| compound | symmetry | system | functional | remark | result | observed |
|---|---|---|---|---|---|---|
| ordered Mg0.5Zn0.5Ga2O4 | F-43m | -1.2% (110) biaxial strain | DFT-PBE | - | mean atomic volume 11 Å³ per atom | - |
| Al6N5P | P-6m2 | - | PBE+D3 | - | electron effective mass 0.23 mₑ | - |
| NbW3S6Se2 | P3m1 | - | PBE+D3(BJ) | doubtful | density of states within about 0.4 eV of the Fermi energy 0.198 states/eV per atom | - |
| Ti2LaKO6 | I-42m | +2% strain applied along the [001] axis | PET-OMat-S (machine-learned potential) | - | strain energy 3.174 meV per atom; axial stress under uniaxial loading (tensile positive) 4.116 GPa | - |
| Mg3PAs | Pmm2 | -3% (010) biaxial strain | GW (G0W0@PBE) | - | computed electronic band gap 1.6 eV | - |
| wurtzite InN | P63mc | - | PBE+D3 | - | mean atomic volume 16 Å³ per atom | volume 15.39 Å³/atom (diffraction) |
| ordered InGa0.5Al0.5O3 | R3 | - | DFT-PBE | - | a 5.290 Å; unit cell dimension c 13.94 Å; calculated density 6.226 g/cm³; mean NN distance 1.996 Å; shortest Al–neighbor distance in the first coordination shell 1.948 Å; maximum distance from Al to its first-shell neighbors 1.984 Å | - |
| Zr3GeO8 | I-42m | +1% uniaxial strain along [100] | SevenNet-l3i5+D3(BJ) (machine-learned potential) | - | strain energy 0.658 meV per atom; axial stress under uniaxial loading (tensile positive) 1.997 GPa | - |
| ordered InTe0.5Se0.5 | - | nanosheet, uniaxial strain ε_yy = +2%, y in-plane and ⊥ shortest lattice vector | PW91 | without LO-TO splitting | top zone-centre optical mode 207 cm⁻¹ | - |
| ordered W0.5Mo0.5S2 | P-6m2 | - | DFT (LDA) | doubtful: it includes the strain energy of another functional's geometry | formation energy from the elements -1.1 eV per atom | - |
| PtSn2 | Fm-3m | on the lattice of PtAl2 | DFT-PBE | - | mean NN distance 2.574 Å; average distance from the Sn site to its 4 nearest neighbors 2.574 Å | - |
| ordered Cd0.25Zn0.75S0.5Se0.5 | P3m1 | - | WC | - | electron effective mass 0.11 mₑ | - |
| AlBN2 | P3m1 | under 2 GPa | DFT-PBEsol | - | softest optical mode frequency at q = 0 (negative if unstable) 301.3 cm⁻¹; average high-frequency dielectric constant 4.930 | - |
| Ti2HfC3 | C2/m | +2% uniaxial deformation along [100], cell otherwise fixed | DFT-PBE | doubtful: the k-mesh, or the interpolation on it, may be too coarse | density of states within about 0.4 eV of the Fermi energy 0.166 states/eV per atom | - |
| BiNa6SbO8 | P2 | - | DFT-PBEsol | doubtful | directional harmonic mean hole mass ⟨1/m_h*⟩⁻¹ 4.342 mₑ | - |
| ScIn2AlN4 | P4mm | +1.6% uniaxial strain along [110] | PET-OMAD-S (machine-learned potential) | - | mean atomic volume 11 Å³ per atom | - |
| TiSr2N2Br2 | I4/mmm | under 5 GPa | GW (G0W0@PBE) | - | computed E_g (direct) 1.202 eV | - |
| KAlF4 (potassium aluminum tetrafluoride) | I-4m2 | shear strain of +3% between the [100] and [001] directions | DFT-PBE | without LO-TO splitting | top zone-centre optical mode 760 cm⁻¹ | - |
| BC2As | Pmm2 | - | DFT-PBEsol | without LO-TO splitting | top zone-centre optical mode 964 cm⁻¹ | - |
| AlVO3 | R3c | - | PET-OMat-S (machine-learned potential) | - | mean atomic volume 10 Å³ per atom | - |
| Pb2ScSbS6 | Fm-3m | - | DFT-PBEsol | - | mean atomic volume 23 Å³ per atom | - |
| ordered ScTa0.5Nb0.5N2 | P3m1 | under 5 GPa | DFT-PBE | - | computed electronic band gap 0.0 eV | - |
| Li4YNbO6 | C2 | - | DFT-PBEsol | - | directional harmonic mean hole mass ⟨1/m_h*⟩⁻¹ 1.764 mₑ | - |
| Mo4GaSe4S4 | Cm | -2.25% uniaxial strain along [001] | DFT-HSE06 | - | net magnetization 0.1 μ_B/atom | - |